DFT results

| Compound | Space group | Functional | Volume [Å³/atom] | observed |
|---|---|---|---|---|
| Pb2AlBiO6 | Fm-3m | r2SCAN meta-GGA | 13 | - |
| CaO4W | P2/c | HSE06 hybrid DFT | 13 | CaO4W (I41/a): volume 13.04 Å³/atom (298 K, diffraction) |
| AlAsIn2PSb | Pm | PET-OMAD-S (machine-learned potential) | 27 | - |
| TaCo4Al3 | I4/mmm | DFT (PBEsol) | 12 | - |
| CaS3SeSr | Aem2 | DFT (PBEsol) | 23 | - |
| GeS5Sc5 | C2/m | r2SCAN meta-GGA | 20 | - |
| Br3K2Rb | P1 | MS0 | 39 | - |
| AsS2 | C2 | HSE06+D3 | 25 | - |
| Co2NiPd6 | Fmmm | r2SCAN meta-GGA | 14 | - |
| O4Sr2Ta | I4/mmm | r2SCAN meta-GGA | 15 | - |
| zinc-blende ScN | F-43m | DFT-LDA | 14 | ScN (Fm-3m): volume 11.39 Å³/atom (diffraction) |
| H2Mg2PRa2Sb | Pm | SOGGA | 24 | - |